crystal; space group; observed; functional; bulk modulus B0 [GPa]
ScSiS3; R-3; -; r2SCAN; 26
BiV2SbO8; C2, monoclinic; -; r2SCAN; 19
In3SnO6; R3; -; r2SCAN+rVV10; 164
ordered Mg0.5Cd0.5; P4/mmm, tetragonal; -; PBEsol; 49
Ta4OsSi3; I4/mcm, tetragonal; -; r2SCAN; 243
CuBe2CrO4; P-3m1, trigonal; -; r2SCAN+U; 191
hexagonal Gd2O3; P-3m1; Gd2O3 (Ia-3): bulk modulus = 134 GPa (powder, equation of state); r2SCAN; 145
In5Se2S4; C2/m; -; PBEsol; 50
KMgBO3; P2_13, cubic; -; r2SCAN+rVV10; 65
MgCd5As4; Ibca; -; r2SCAN+rVV10; 55
CuFeTeSe; Pmm2; -; r2SCAN; 63
Fe2Al2SiB6; Cmmm; -; PBEsol; 226
Ta2Mo4C3N3; Cm; -; r2SCAN; 364
Hf2Se; P6_3/mmc, hexagonal; -; r2SCAN; 124
LiTiO(PO4); Pnma; -; r2SCAN+rVV10; 118
ordered K0.25Na2.75AlF6; R3, rhombohedral; -; r2SCAN; 55
delafossite AgAlO2; R-3m, rhombohedral; -; r2SCAN; 175
orthorhombic AgSCN; -; -; r2SCAN; 19
ZnGeTeO6; P4_2nm, tetragonal; -; r2SCAN; 206
PdPtP4; P2_1/c, monoclinic; -; r2SCAN+rVV10; 176
Be2B2O5; Cm, monoclinic; -; r2SCAN; 186
Ti3MoC4; P6_3/mmc, hexagonal; -; r2SCAN; 290
Fe4WO9; P-1; -; r2SCAN+U; 190
CaSn2N2; R-3m, rhombohedral; -; r2SCAN; 36